1. D022 tantalum trialuminide: GGA-PBEsol (remark: doubtful) phonon-induced electrical resistivity parallel to the basal plane at 300 K 24.33 micro-ohm cm, c-axis ρ_e-ph at 300 K 22.43 micro-ohm cm, electron-phonon coupling constant λ 0.120, average distance an electron travels between collisions at 300 K 30.03 nm; vs experiment: resistivity 141.9 μΩ cm
2. hcp osmium, (0001) plane strained biaxially by +1.6%: GGA-PBEsol phonon-induced electrical resistivity parallel to the basal plane at 300 K 9.601 micro-ohm cm, c-axis ρ_e-ph at 300 K 5.654 micro-ohm cm, electron-phonon coupling constant λ 0.440, average distance an electron travels between collisions at 300 K 7.911 nm; vs experiment: unstrained Os (P63/mmc): resistivity 8.1 μΩ cm (polycrystal, 273 K, handbook value), electron–phonon coupling constant 0.39 (by McMillan's formula, from Tc and Debye temperature, mu* = 0.13); unstrained Os (hexagonal, P63/mmc): resistivity 9.5 μΩ cm (298 K)
3. TiZr₂N₃ (P3̄m1), with the lattice vectors of HfZr₂N₃: GGA-PBEsol phonon-induced electrical resistivity parallel to the basal plane at 300 K 25.01 micro-ohm cm, c-axis ρ_e-ph at 300 K 22.07 micro-ohm cm, electron-phonon coupling constant λ 0.857, average distance an electron travels between collisions at 300 K 3.542 nm
4. Ti₂CGe MAX phase (P6₃/mmc), +1.5% [0001] uniaxial strain, lateral dimensions fixed: GGA-PBEsol phonon-induced electrical resistivity parallel to the basal plane at 300 K 15.43 micro-ohm cm, c-axis ρ_e-ph at 300 K 19.57 micro-ohm cm, electron-phonon coupling constant λ 0.312, average distance an electron travels between collisions at 300 K 8.547 nm; vs experiment: unstrained Ti2CGe (211 MAX phase, P63/mmc): resistivity 30 μΩ cm (300 K)
5. TiCd (P4/nmm), +3% (001) biaxial strain, out-of-plane dimension fixed: GGA-PBEsol phonon-induced electrical resistivity parallel to the basal plane at 300 K 29.26 micro-ohm cm, c-axis ρ_e-ph at 300 K 34.55 micro-ohm cm, electron-phonon coupling constant λ 0.448, average distance an electron travels between collisions at 300 K 6.934 nm
6. In₂Ni (I4/mcm), with the lattice vectors of Zr₂Ni: GGA-PBEsol phonon-induced electrical resistivity parallel to the basal plane at 300 K 7.371 micro-ohm cm, c-axis ρ_e-ph at 300 K 12.13 micro-ohm cm, electron-phonon coupling constant λ 0.344, average distance an electron travels between collisions at 300 K 12.69 nm
7. TaTiAl2 (P4/mmm), 2 + 2 superlattice: GGA-PBEsol phonon-induced electrical resistivity parallel to the basal plane at 300 K 26.51 micro-ohm cm, c-axis ρ_e-ph at 300 K 22.99 micro-ohm cm, electron-phonon coupling constant λ 0.396, average distance an electron travels between collisions at 300 K 5.847 nm
8. CaCu5 (P6/mmm): GGA-PBEsol phonon-induced electrical resistivity parallel to the basal plane at 300 K 7.082 micro-ohm cm, c-axis ρ_e-ph at 300 K 4.000 micro-ohm cm, electron-phonon coupling constant λ 0.201, average distance an electron travels between collisions at 300 K 17.33 nm